marcasite-type CrSb2 by r2SCANh → formation energy per atom -0.12 eV per atom
Fe14Y2B in No. 136 by HSE → formation energy per atom -0.06 eV per atom
Li2WO6Te in No. 14 by GGA-PBE → formation energy per atom -1.88 eV per atom
YAB (YAl3B4O12) in No. 155 by vdW-DF-cx → compression modulus 195 GPa
NaInTe2O6 in No. 61 by BEEF-vdW → average volume per atom 16.0 A^3/atom; vs experiment: volume 14.96 Å³/atom (298 K, diffraction)
inverse spinel NiFe2O4 in Imma, on the r2SCAN+U structure by G0W0 from r2SCAN+U → theoretical smallest direct gap 2.86 eV
OsSe2 in Pa-3 by r2SCAN0 → unit-cell parameter a 5.928 Å; vs experiment: a = 5.945 Å (pyrite type)
A15 V3Sn in Pm-3n by HSEsol → theoretical smallest direct gap 0.41 eV
C14 Cr2Ti in No. 194 by r²SCAN → formation energy per atom 0.10 eV per atom
perovskite MgNaF3 in No. 62 by r2SCAN0 → theoretical E_g 10.87 eV
rocksalt EuSe by B3LYP → G (polycrystalline average) 29.1 GPa, aggregate Young's modulus 70.6 GPa, Poisson coefficient ν in the isotropic approximation 0.213, elastic tensor component C11 94.4 GPa, elastic tensor component C12 14.3 GPa, elastic tensor component C13 14.3 GPa; vs experiment: C11 116 GPa (cubic, 77 K), C12 12 GPa (cubic, 77 K)
β-FeB by GGA-PBEsol → magnetic moment per atom 0.56 μB per atom; vs experiment: net moment 0.55 μB/atom (from magnetic isotherms, on a polycrystal)